| crystal | space group | case | functional | remark | highest-frequency Γ mode without LO–TO splitting [1/cm] | experiment |
|---|---|---|---|---|---|---|
| aluminum thiophosphate (AlPS4) | I222 | +0.8% isotropic strain within the (001) plane | MACE-MPA-0+D3(BJ) (machine-learned potential) | doubtful: it relaxed to a cell whose proportions differ from the given one's by over 8%; without LO-TO splitting | 568 | - |
| Cd2HgS3 | I-4m2 | - | GGA-PBEsol | without LO-TO splitting | 282 | - |
| ordered Hf0.5Zr0.5O2 | P-4m2 | - | GGA-PBE | without LO-TO splitting | 637 | - |
| RbAgI2 | P-3m1 | at 2 GPa | r²SCAN | without LO-TO splitting | 114 | - |
| HfZr2TiO8 | I-42m | - | MACE-MPA-0 (machine-learned potential) | without LO-TO splitting | 720 | - |
| GeSi2 | I-4m2 | +0.5% isotropic strain within the (001) plane | GGA-PBEsol | without LO-TO splitting | 475 | - |
| YSn3 | Fm-3m | lattice parameters set to YCd3 values | PW91 | without LO-TO splitting | 148 | - |
| zirconia (ZrO2) | P42/nmc | at p = 2.5 GPa | rigid-ion Morse (force field) | doubtful: this method may have relaxed the cell to another structure than the given one; without LO-TO splitting | 723 | ZrO2 (tetragonal, P42/nmc) at ambient pressure: highest zone-centre phonon = 648 cm⁻¹ (powder, Raman spectroscopy) |